We ran r²SCAN on IrAl2 (space group P4/mmm) and found that its electronic DOS in a window of about ±0.2 eV centered on the Fermi energy is 0.271 states/eV per atom, its average vF is 9.724 10⁵ m/s, its isotropically averaged Drude plasma energy is 6.865 eV, its ħω_p,ab is 7.410 eV, its c-axis Drude plasma frequency is 5.617 eV and its bulk resistivity × MFP, directional mean is 11.99 10⁻¹⁶ Ω m².
When SrIn2 (space group P63/mmc) is calculated with r²SCAN, the electronic DOS in a window of about ±0.2 eV centered on the Fermi energy is 0.100 states/eV per atom.
We ran TPSS on rock-salt ScS (space group Fm-3m) (at 5 GPa) and found that its electronic DOS in a window of about ±0.2 eV centered on the Fermi energy is 0.488 states/eV per atom and its average vF is 7.752 10⁵ m/s.
When hexagonal ordered MoAs₀.₅Sb₀.₅ (space group P6̄m2) is calculated with r²SCAN, the electronic DOS in a window of about ±0.2 eV centered on the Fermi energy is 0.497 states/eV per atom, the average vF is 5.120 10⁵ m/s, the shear modulus (VRH average) is 97.49 GPa, the Hill Young's modulus EH is 245.9 GPa, the C11 is 243.5 GPa and the C12 is 96.73 GPa.
When CaF2-type platinum dialuminide (+2.4% biaxial strain in the (110) plane) is calculated with WC, the electronic DOS in a window of about ±0.2 eV centered on the Fermi energy is 0.398 states/eV per atom and the average vF is 9.710 10⁵ m/s.
We ran MS2 on cubic Sc₃PbC (scandium lead carbide) (space group Pm3̄m) and found that its electronic DOS in a window of about ±0.2 eV centered on the Fermi energy is 0.511 states/eV per atom.
When cubic Zr₃Al intermetallic (space group Pm3̄m) is calculated with DFT-LDA, the electronic DOS in a window of about ±0.2 eV centered on the Fermi energy is 0.693 states/eV per atom and the average vF is 3.609 10⁵ m/s.
When hexagonal RuMo₃N₄ (ruthenium molybdenum nitride) (space group P6̄m2) is calculated with GGA-PBE, the electronic DOS in a window of about ±0.2 eV centered on the Fermi energy is 0.535 states/eV per atom.
When hcp hafnium (space group P6₃/mmc) is calculated with GGA-PBE, the electronic DOS in a window of about ±0.2 eV centered on the Fermi energy is 0.760 states/eV per atom.
When B2 CdCa is calculated with SCAN, the electronic DOS in a window of about ±0.2 eV centered on the Fermi energy is 0.573 states/eV per atom and the average vF is 8.181 10⁵ m/s.
When hexagonal YGa₂ intermetallic (space group P6/mmm) (at 2 GPa) is calculated with r2SCAN+SOC, the electronic DOS in a window of about ±0.2 eV centered on the Fermi energy is 0.352 states/eV per atom and the average vF is 6.920 10⁵ m/s.
We ran vdW-DF on tetragonal Ti₂CuGa intermetallic (space group P4/mmm) (on the lattice of Ti2CuAl) and found that its electronic DOS in a window of about ±0.2 eV centered on the Fermi energy is 1.007 states/eV per atom.
When rocksalt scandium arsenide (space group Fm3̄m) (at 5 GPa) is calculated with GGA-PBEsol, the electronic DOS in a window of about ±0.2 eV centered on the Fermi energy is 0.138 states/eV per atom, the shear modulus (VRH average) is 63.86 GPa, the Hill Young's modulus EH is 161.1 GPa, the C11 is 263.7 GPa, the C12 is 36.84 GPa and the C44 is 42.60 GPa.
When cubic Li₃Au intermetallic (space group Fm3̄m) (-1.5% uniaxial strain along [001]) is calculated with SCAN, the electronic DOS in a window of about ±0.2 eV centered on the Fermi energy is 0.292 states/eV per atom, the average vF is 7.861 10⁵ m/s, the E_strained − E_unstrained is 0.128 meV/atom and the σ (uniaxial, tension positive) is -0.109 GPa.
When hcp scandium (space group P6₃/mmc) (at 1.5 GPa) is calculated with GGA-PBE, the electronic DOS in a window of about ±0.2 eV centered on the Fermi energy is 1.960 states/eV per atom, the average vF is 2.333 10⁵ m/s, the isotropically averaged Drude plasma energy is 3.875 eV, the ħω_p,ab is 3.162 eV, the c-axis Drude plasma frequency is 5.005 eV and the bulk resistivity × MFP, directional mean is 8.832 10⁻¹⁶ Ω m².
We ran GGA-PBE on hcp yttrium (space group P6₃/mmc) and found that its electronic DOS in a window of about ±0.2 eV centered on the Fermi energy is 1.935 states/eV per atom and its average vF is 2.808 10⁵ m/s.
We ran PBE+SOC on Pt2Ga3 (space group P-3m1) (+1.5% biaxial strain in the (0001) plane) and found that its electronic DOS in a window of about ±0.2 eV centered on the Fermi energy is 0.222 states/eV per atom.
We ran r²SCAN on fcc Ca (space group Fm-3m) and found that its electronic DOS in a window of about ±0.2 eV centered on the Fermi energy is 1.196 states/eV per atom, its average vF is 4.627 10⁵ m/s, its isotropically averaged Drude plasma energy is 4.645 eV and its bulk resistivity × MFP, directional mean is 12.69 10⁻¹⁶ Ω m².
We ran GGA-PBE on rock-salt ZrN (space group Fm-3m) (+3.6% biaxial strain in the (001) plane) and found that its electronic DOS in a window of about ±0.2 eV centered on the Fermi energy is 0.354 states/eV per atom, its average vF is 9.527 10⁵ m/s, its isotropically averaged Drude plasma energy is 8.325 eV, its ħω_p,ab is 8.149 eV, its c-axis Drude plasma frequency is 8.667 eV and its bulk resistivity × MFP, directional mean is 6.999 10⁻¹⁶ Ω m². In the lab, ZrN (Fm-3m) shows a plasma energy of 8.08 eV (film, Drude-Lorentz fit to a published dielectric function) and a plasma energy of 7.66 eV (film, 295 K, Drude-Lorentz fit to published optical spectra).
We ran DFT-LDA on NiAs-type CuSn (space group P6₃/mmc) (-2% uniaxial strain along [0001]) and found that its electronic DOS in a window of about ±0.2 eV centered on the Fermi energy is 0.312 states/eV per atom, its average vF is 11.88 10⁵ m/s and its E_strained − E_unstrained is 3.729 meV/atom.
We ran r²SCAN on RhIrAgCu (space group P3m1) and found that its electronic DOS in a window of about ±0.2 eV centered on the Fermi energy is 0.873 states/eV per atom, its average vF is 4.021 10⁵ m/s, its shear modulus (VRH average) is 74.85 GPa, its Hill Young's modulus EH is 199.7 GPa, its C11 is 363.2 GPa and its C12 is 156.9 GPa.
When cubic ZrNi₂Al intermetallic (space group Fm3̄m) (on the lattice of ZrNi2Ga) is calculated with GGA-PBEsol, the electronic DOS in a window of about ±0.2 eV centered on the Fermi energy is 0.795 states/eV per atom, the average vF is 3.364 10⁵ m/s and the largest local magnetic moment (spin contribution) is 0.000 μB.
We ran GGA-PBE on hexagonal ReC₂ (rhenium carbide) (space group P6₃/mmc) (on the lattice of ReB2) and found that its electronic DOS in a window of about ±0.2 eV centered on the Fermi energy is 0.599 states/eV per atom.
We ran DFT-LDA on L12 AuAg₃ (space group Pm3̄m) and found that its electronic DOS in a window of about ±0.2 eV centered on the Fermi energy is 0.258 states/eV per atom and its average vF is 10.78 10⁵ m/s.
When hcp Rb (space group P63/mmc) is calculated with r²SCAN, the electronic DOS in a window of about ±0.2 eV centered on the Fermi energy is 0.838 states/eV per atom and the energy relative to bcc is 6.62 meV/atom.
When SrIr2 (space group Fd-3m) (-3% biaxial strain in the (001) plane) is calculated with GGA-PBEsol, the electronic DOS in a window of about ±0.2 eV centered on the Fermi energy is 0.988 states/eV per atom, the isotropically averaged Drude plasma energy is 3.580 eV, the ħω_p,ab is 3.754 eV, the c-axis Drude plasma frequency is 3.204 eV, the bulk resistivity × MFP, directional mean is 15.33 10⁻¹⁶ Ω m² and the resistivity–mean free path product in the basal plane is 13.30 10⁻¹⁶ Ω m².
We ran GGA-PBEsol on rhombohedral TaVWC₂ (tantalum vanadium tungsten carbide) (space group R3m) and found that its electronic DOS in a window of about ±0.2 eV centered on the Fermi energy is 0.601 states/eV per atom, its shear modulus (VRH average) is 156.3 GPa, its Hill Young's modulus EH is 399.9 GPa, its C11 is 507.5 GPa, its C12 is 149.7 GPa and its C13 is 230.6 GPa.
When D022-Ga₃Ti (space group I4/mmm) (on the lattice of TiAl3) is calculated with GGA-PBE, the electronic DOS in a window of about ±0.2 eV centered on the Fermi energy is 0.416 states/eV per atom and the average vF is 4.920 10⁵ m/s.
When tetragonal NiRhAl₂ intermetallic (space group P4/mmm) is calculated with r²SCAN, the electronic DOS in a window of about ±0.2 eV centered on the Fermi energy is 0.410 states/eV per atom, the average vF is 4.861 10⁵ m/s, the shear modulus (VRH average) is 90.43 GPa, the Hill Young's modulus EH is 234.7 GPa, the C11 is 272.6 GPa and the C12 is 147.9 GPa.
We ran GGA-PBEsol on IrAl3 (space group P63/mmc) (-3% biaxial strain in the (0001) plane) and found that its electronic DOS in a window of about ±0.2 eV centered on the Fermi energy is 0.236 states/eV per atom, its E_strained − E_unstrained is 40.40 meV/atom and its avg. in-plane stress (+ = tension) is -15.11 GPa.
When trigonal HfZr₂CN₂ (space group P3̄m1) is calculated with GGA-PBEsol, the electronic DOS in a window of about ±0.2 eV centered on the Fermi energy is 0.284 states/eV per atom, the shear modulus (VRH average) is 174.8 GPa, the Hill Young's modulus EH is 427.5 GPa, the C11 is 483.6 GPa, the C12 is 133.1 GPa and the C13 is 157.8 GPa.
We ran DFT-LDA on Y3PbC (space group Pm-3m) and found that its electronic DOS in a window of about ±0.2 eV centered on the Fermi energy is 0.425 states/eV per atom.